| Formula | Space group | System | Method | Remark | Result | measured |
|---|---|---|---|---|---|---|
| KLi2F3 | Immm, orthorhombic | - | DFT (r2SCAN) | - | computed band gap 8.22 eV | - |
| Co2O(PO4) | I41/amd, tetragonal | - | DFT (r2SCAN) | - | density 4.43 g/cm³; energy above competing phases 22 meV/atom; cohesive energy 5.13 eV/atom; states at Fermi level 0.15 per eV per atom | - |
| LaCrTeO6 | P312 | - | DFT (r2SCAN) | - | volume 13.4 Å³ per atom | - |
| La2Mn2Co13Br2 | P321 | - | DFT (r2SCAN) | the magnetic order is undecided | largest atomic moment 3.32 μB; magnetisation 1.03 T; size of the spin polarisation at Fermi level 45 %; lead of parallel spins over the best other order 0.0 meV per magnetic atom | - |
| CsCo2S2 | I4/mmm | - | DFT (r2SCAN) | - | strain at the best match to Fe(001) that keeps its symmetry 8.0 %; smallest cell that fits Fe(001) within 2% 131 Å²; strain at the best simple match to Fe(001) 8.0 % | - |
| 2H delafossite CuFeO2 | - | - | r2SCAN+U | - | energy of formation -1.26 eV per atom | CuFeO2 (R-3m): formation enthalpy = -127.3 kcal/mol (single crystal, 298 K) |
| LaYMn2Si2 | P4mm, tetragonal | - | DFT (r2SCAN) | - | computed band gap 0.00 eV | - |
| MnTi2Cl6 | C2/c, monoclinic | - | r2SCAN+U | - | density 2.76 g/cm³; energy above competing phases 63 meV/atom | - |
| Ba2MgO2Cl2 | I4/mmm, tetragonal | - | hybrid DFT (HSE06) | - | computed least direct gap 4.98 eV | - |
| Y4Zn2As2O5 | R-3m, rhombohedral | - | DFT (r2SCAN) | - | net moment 0.00 μB per atom | - |
| CoFeO3 | R3c | - | r2SCAN+U | - | strain at the best match to Co(0001) that keeps its symmetry 0.0 % | - |
| Mn4Ru2TlTe2 | I4/mmm, tetragonal | - | DFT (r2SCAN) | - | strain at the best match to Fe(001) that keeps its symmetry 1.6 %; smallest cell that fits Fe(001) within 2% 16 Å²; strain at the best simple match to Fe(001) 1.6 % | - |
| LaMn2O6 | P-31m, trigonal | - | DFT (r2SCAN) | - | volume 12.1 Å³ per atom | - |
| MnO | Pm-3n, cubic | - | r2SCAN+U | - | energy of formation -1.87 eV per atom | MnO (cubic, Fm-3m): formation enthalpy = -385 kJ/mol (298 K) |
| Mn4Ru2PbTe2 | I4/mmm, tetragonal | - | DFT (r2SCAN) | - | net moment 0.00 μB per atom | - |
| CaMnSi | P4/nmm, tetragonal | - | DFT (r2SCAN) | - | density 3.29 g/cm³; energy above competing phases -84 meV/atom; cohesive energy 3.85 eV/atom | - |
| NdMn2Si2 | I4/mmm, tetragonal | - | DFT (r2SCAN) | 4f moments left out | net moment 0.00 μB per atom | saturation moment per atom = 1.03 μB (ThCr2Si2 type, powder, 4.2 K, at 20 kOe, Faraday method) |
| Be2CoS3 | I-4m2, tetragonal | double counting: following, kelvin: 600 | PBEsol+DMFT at 600 K, paramagnetic | - | paramagnet's gap by DMFT 2.5 eV; paramagnet's largest lasting local moment along one axis by DMFT 2.7 μB; largest instantaneous local moment along one axis by DMFT 2.80 μB | - |
| BaSr2SiO5 | I4/mcm, tetragonal | - | hybrid DFT (HSE06) | - | computed band gap 5.43 eV | - |
| CuNi3O4 | P4/nmm, tetragonal | - | DFT (r2SCAN) | - | volume 9.2 Å³ per atom | - |
| Mn2BeAl | Fm-3m, cubic | - | DFT (r2SCAN) | - | density 5.29 g/cm³; cohesive energy 3.58 eV/atom | - |
| B2 ZrCo | Pm-3m | - | DFT (PBEsol) | - | volume 15.4 Å³ per atom | volume = 16.29 Å³/atom (diffraction) |
| Mn6CrO7 | I-4m2, tetragonal | - | DFT (r2SCAN) | - | largest atomic moment 3.85 μB; magnetisation 0.00 T; size of the spin polarisation at Fermi level 0.0 %; lead of parallel spins over the best other order -275 meV per magnetic atom | - |
| MnCo3Si2 | P-3m1, trigonal | - | DFT (r2SCAN) | - | largest atomic moment 3.18 μB; magnetisation 1.08 T; size of the spin polarisation at Fermi level 100 %; lead of parallel spins over the best other order 86 meV per magnetic atom | - |